DFT results

Q: What does hybrid DFT (HSE06) give for the (010) RuAsSe surface (space group P21/c, no. 14) (9.1-Å-thick slab)?
A: The ionization potential is 4.7 eV.

Q: What does DFT (r2SCAN) give for the (11-20) LaCuS2 surface (space group P3m1, no. 156) (12.1-Å-thick slab)?
A: The ionization potential is 4.1 eV.

Task: estimate the TASK result for the (110) surface of Hg2SSe (space group I-42d) (8.5 Å film).
Answer: ionization potential 5.6 eV

Q: What does hybrid DFT (HSE06) give for the (11-20) ordered K1.5Na1.5Bi surface (space group P3m1, no. 156) (5.6-Å-thick slab)?
A: The ionization potential is 2.8 eV.

Q: What does HISS give for the (110) TiO2-II surface (space group Pbcn, no. 60) (3.5-Å-thick slab)?
A: The ionization potential is 9.4 eV.
When TiO2 (P42/mnm) is measured, the ionisation energy is 8.2 eV ((110) face).

Q: What does TM give for the (100) ordered CdS0.8Te0.2 surface (space group I-4m2, no. 119) (8.5-Å-thick slab)?
A: The ionization potential is 5.3 eV.

Q: What does hybrid DFT (HSE06) give for the (110) ferroelectric orthorhombic ZrO2 surface (7.3-Å-thick slab)?
A: The ionization potential is 6.7 eV.

Task: estimate the DFT (r2SCAN) result for a 2D form of ordered TaWS3.5Se0.5 (space group Cm, no. 8) (2 monolayers) (remark: doubtful).
Answer: ionization potential 5.9 eV

Q: What does hybrid DFT (HSE06) give for the (010) YAlN2 surface (space group Pna21, no. 33) (7.0-Å-thick slab)?
A: The ionization potential is 4.5 eV.

Task: estimate the DFT (r2SCAN) result for the (010) surface of Sc2In2GaN5 (space group Immm) (6.8 Å film).
Answer: ionization potential 4.2 eV

Q: What does hybrid DFT (HSE06) give for the (110) Cd2SnO4 surface (space group C2/m, no. 12) (12.5-Å-thick slab)?
A: The ionization potential is 7.2 eV.

Task: estimate the hybrid DFT (HSE06) result for the (0001) Li3As surface (space group P63/mmc, no. 194) (11.7-Å-thick slab).
Answer: ionization potential 3.3 eV

Q: What does HSE12 give for the (100) surface of CdZn4SSe4 (space group I-4m2) (8.0 Å film)?
A: The ionization potential is 6.4 eV.

Q: What does hybrid DFT (HSE06) give for the (11-20) CdAl4Sb4S surface (space group R3m, no. 160) (4.3-Å-thick slab)?
A: The ionization potential is 5.7 eV.

Q: What does rVV10 give for a 2D form of TeAsI (space group P21/m, no. 11) (2 monolayers)?
A: The ionization potential is 5.6 eV.

Q: What does DFT (PBEsol) give for the (11-20) ordered CdS0.4Se0.6 surface (space group R3m, no. 160) (4.2-Å-thick slab)?
A: The ionization potential is 5.8 eV.